First-principles data

Crystal; Symmetry; System; Method; Mean atomic volume [Å^3/atom]; observed
L12-ordered Cu₃Ag; -; +1% (001) biaxial strain; r²SCAN; 13.0; -
zinc-blende aluminum antimonide; -; -3% (001) biaxial strain; r²SCAN+rVV10; 28.4; unstrained AlSb (F-43m): volume = 28.86 Å³/atom (diffraction)
CuPt-ordered In2PAs; R3m; -1% uniaxial strain along [0001]; PBE+D3(BJ); 27.2; -
tetragonal SrVPb₂; I4/mmm; -; PET-OMat-S (machine-learned potential); 30.2; -
monoclinic Ta₂Nb₃N₅; C2/m; 16 GPa; r²SCAN; 10.3; -
trigonal Se (selenium); P3₁21; -1.5% (0001) biaxial strain; LDA; 22.3; unstrained Se (P3121): volume = 27.26 Å³/atom (diffraction)
15R-zinc sulfide; -; -; WC; 19.7; volume = 19.85 Å³/atom (15-layer polytype, diffraction)
monoclinic InGaN₂; Cm; -; GFN1-xTB (tight binding); 14.9; -
orthorhombic Pt₃Cd₃Ga₂; Pmm2; +1.6% [001] uniaxial strain; GGA-PBE; 18.6; -
monoclinic Ge₆SeTe₅; Cm; +1% (001) biaxial strain; LDA; 25.7; -
Rh; Fm-3m; -; PBE+SOC; 14.1; volume = 13.75 Å³/atom (diffraction)
orthorhombic HfSnO₄; P2₁2₁2; -; PET-MAD-S 1.6 (machine-learned potential); 12.1; -